| Crystal | Space group | System | Functional | Remark | Result | observed |
|---|---|---|---|---|---|---|
| monoclinic Ge2ZrF8 | C2/m, no. 12 | - | HSE | doubtful: it includes the strain energy of another functional's geometry | formation energy per atom -2.89 eV atom⁻¹ | - |
| monoclinic Cu5CoTi6 | C2/m, no. 12 | - | r²SCAN | doubtful | volume per atom 14.2 Å³ per atom | - |
| wurtzite cadmium telluride (10-10) surface | - | slab thickness = 7.9 Å | r2SCAN+rVV10 | - | EA 3.80 eV | CdTe (cubic, F-43m): electron affinity = 4.28 eV |
| Ag2HgSnS3Te | Cm | (010) surface, 12.3 Å film | HSE | - | surface energy 0.23 J m-2 | - |
| orthorhombic CuPtFe (100) surface | Imm2, no. 44 | slab thickness = 6.7 Å | AM05 | - | WF 4.25 eV | - |
| orthorhombic BiIn2Sr (100) surface | Pmmn, no. 59 | slab thickness = 4.9 Å | r²SCAN | - | nearest-neighbor distance averaged over all atoms 3.312 angstrom; slab thickness between the outermost nuclei 4.009 angstrom; min. internuclear distance 3.273 angstrom | - |
| tetragonal NiPtRhW (100) surface | I-4m2, no. 119 | slab thickness = 5.7 Å | MACE-MPA-0 (machine-learned potential) | - | surface energy 2.54 J m-2 | - |
| NbW2Mo | F-43m | Ta substituting for W (next to 4 Mo and 4 W), 1 in 16 | GGA-PBEsol | doubtful | DOS within ~0.4 eV of EF 0.494 states/eV per atom | - |
| orthorhombic Sn2Pb3SeTe4 (100) surface | Imm2, no. 44 | slab thickness = 8.9 Å | HISS | - | theoretical minimum direct band gap 1.081 eV | - |
| ReB2-type ruthenium diboride (10-10) surface | - | slab thickness = 7.5 Å | MGGAC | - | theoretical Eg 0.00 eV | bulk RuB2 (orthorhombic layered, puckered boron honeycomb, Pmmn): band gap = 0 eV (metallic, no gap) |
| cubic PdPtMgGe | F-43m, no. 216 | neutral Va_Pt, 32-atom supercell, referenced to the pure elements | LAK | doubtful: it includes the strain energy of another functional's geometry | defect formation energy 0.87 eV | - |
| orthorhombic Ag4Pd3 | Immm, no. 71 | - | GGA-PBEsol | - | DOS within ~0.4 eV of EF 0.453 states/eV per atom | - |